Calculations on wurtzite aluminium phosphide with DFT (PBEsol) yield a C33 of 171.7 GPa, a C44 of 35.79 GPa, a Poisson's ratio (Voigt–Reuss–Hill average) of 0.284, a hardness (Vickers, empirical estimate) of 6.633 GPa, an isotropic aggregate VP of 7.866 km/s and a S-wave velocity of the polycrystalline material of 4.323 km/s. As measured, AlP (F-43m) has a microindentation hardness of 5.5 GPa. With PBE+D3(BJ), we obtain for an isolated sheet of ordered AlSe₀.₅S₀.₅ (remark: doubtful) an ionization potential of 6.06 eV. Calculations on HfMoCN in P3m1 (sheared by +6.75% between the [112̄0] and [0001] axes) with DFT (PBE) yield an average nearest-neighbor distance of 2.151 Å, a shortest N–X distance (X in the first shell) of 2.155 Å and a longest N–X distance (X = first-shell neighbor) of 2.416 Å. Calculations on Hg2SSe in P-4m2 with PET-MAD-S 1.6+D3(BJ) (machine-learned potential) (remark: without LO-TO splitting) yield a highest phonon wavenumber at q = 0 (without LO–TO splitting) of 224 1/cm. With DFT (PBE), we obtain for Pd₂Ni₃Si₃As₆ in I4̄3m an E_form of 0.00 eV per atom. With PET-MAD-S 1.6 (machine-learned potential), we obtain for InSe (indium(II) selenide) in P6₃/mmc an E_form of -0.48 eV per atom. In experiments on InSe (R3m), the formation enthalpy is -118 kJ/mol (at 298 K). With r2SCAN meta-GGA, we obtain for ordered Ca₀.₅Sr₀.₅O₂ in I422 an electron effective mass m* of 0.77 mₑ. Calculations on RuCo2PtSi8 in Pmmm (at 12 GPa) with DFT (PBE) yield a density of states within about 0.4 eV of the Fermi energy of 0.295 states/eV per atom. Calculations on B1 germanium carbide with DFT (PBE) yield a density of states within about 0.2 eV of the Fermi energy of 0.435 states/eV per atom, a ⟨vF⟩ of 6.959 10⁵ m/s, a G_Hill of 106.3 GPa, a Young's modulus E in the Hill approximation of 261.8 GPa, a C11 of 271.4 GPa and a C12 of 108.2 GPa. With r2SCAN meta-GGA, we obtain for the Rh-Co-Ni compound RhCo₂Ni in P4/mmm a density of states within about 0.2 eV of the Fermi energy of 0.856 states/eV per atom, a ⟨vF⟩ of 3.655 10⁵ m/s, a spin polarisation in the vicinity of the Fermi level of -58.11 % and a largest local spin magnetic moment μ_spin of 2.029 μB. With PET-OMat-S (machine-learned potential), we obtain for ordered InAs₀.₅Sb₀.₅ in P3m1 (at the lattice parameters of In₂PSb) a C44 of 14.48 GPa. Calculations on NiO (nickel monoxide) in R3̄m with SevenNet-l3i5 (machine-learned potential) yield a V/N of 9.4 Å^3/atom. Experimentally, NiO (Fm-3m) has a volume of 9.11 Å³/atom (diffraction). Calculations on TeO₃ (tellurium(VI) oxide) in R3̄c (-3% (0001) biaxial strain) with HSE06@PBE yield a calculated minimum direct band gap of 2.740 eV. With PET-OMat-S (machine-learned potential), we obtain for Mg4CdSnO6 in P-3m1 (remark: without LO-TO splitting) a highest phonon wavenumber at q = 0 (without LO–TO splitting) of 576 1/cm. Calculations on SrAuAs (strontium gold arsenide) in P6₃/mmc (-3% (101̄0) biaxial strain) with vdW-DF-C09 yield a strain energy of 16.78 meV atom⁻¹ and an avg. in-plane stress (+ = tension) of -3.866 GPa. Calculations on the Fe-Pt-Pd-Ni compound FePtPdNi in Pmmm (uniaxial strain ε = +1% along [010]) with DFT (PBEsol) yield a longest Pt–X distance (X = first-shell neighbor) of 2.699 Å and a ⟨ε⊥⟩ of -0.364 %.